DFT results

formula; symmetry; theory; volume [Å3/atom]; measured
ZrCu; Cmcm; r²SCAN; 17; -
Li2NiMnO4; C2/m; r2SCAN+U; 9; -
orthorhombic magnesium silicon nitride; -; r²SCAN; 11; -
tetragonal bismuth oxide bromide; -; r2SCAN+rVV10; 21; volume 20.64 Å³/atom (diffraction)
Ba2ThZrO6; P4/mbm; r²SCAN; 16; -
LiMgBi; F-43m; r2SCAN+rVV10; 23; -
CsSrI3; R-3; r2SCAN+rVV10; 52; -
lithium nickel oxide; P2_1/c; HSE06; 8; -
YCo3Ge2; P6/mmm; PBE; 15; -
AgSc(CO3)2; R-3; r2SCAN+D4; 11; -
Ti(CN2)2; Pbcn; r2SCAN+D4; 14; -
ZrTe2Se; P2_1/m; vdW-DF3-opt2; 27; -
RbSb4F13; I4/m; HSE06+D3; 17; volume 16.92 Å³/atom (diffraction)
Ti2TcPd; Fm-3m; PBE; 15; -
SrTl5; P-62m; r²SCAN; 31; -
NaPtH2; R-3m; r²SCAN; 11; -
lutetium sulfide; Pnma; r2SCAN+rVV10; 20; -
RaAcPtAu3; P3m1; r²SCAN; 28; -
Rb2ZrV2O8; P-3; r²SCAN; 19; -
Li4PdH4; R-3m; r²SCAN; 10; -
B2 RhZn; -; r²SCAN; 13; -
LuPt2; Fd-3m; r²SCAN; 18; -
LiAlO2; P41212; r2SCAN+rVV10; 10; volume 10.52 Å³/atom (diffraction)
cubic lanthanum titanium trioxide; Pm-3m; r²SCAN; 12; volume 12.05 Å³/atom (diffraction)
Na2BaUOS4; P4/m; r²SCAN; 23; -
GaAl(PO4)2; C2; r²SCAN; 14; -
CaAs; P6_3/mmc; r2SCAN+rVV10; 26; CaAs (P-62m): volume 26.39 Å³/atom (diffraction)
Li4BaAl; P-3m1; r²SCAN; 27; -
ScIrSi2; Pnma; r²SCAN; 15; -
Li3CuCl4; I4/mmm; r2SCAN+rVV10; 16; -
MgRhH; P4/mmm; r2SCAN+rVV10; 11; -
Sr3Sn3Bi; Cmcm; r2SCAN+rVV10; 34; -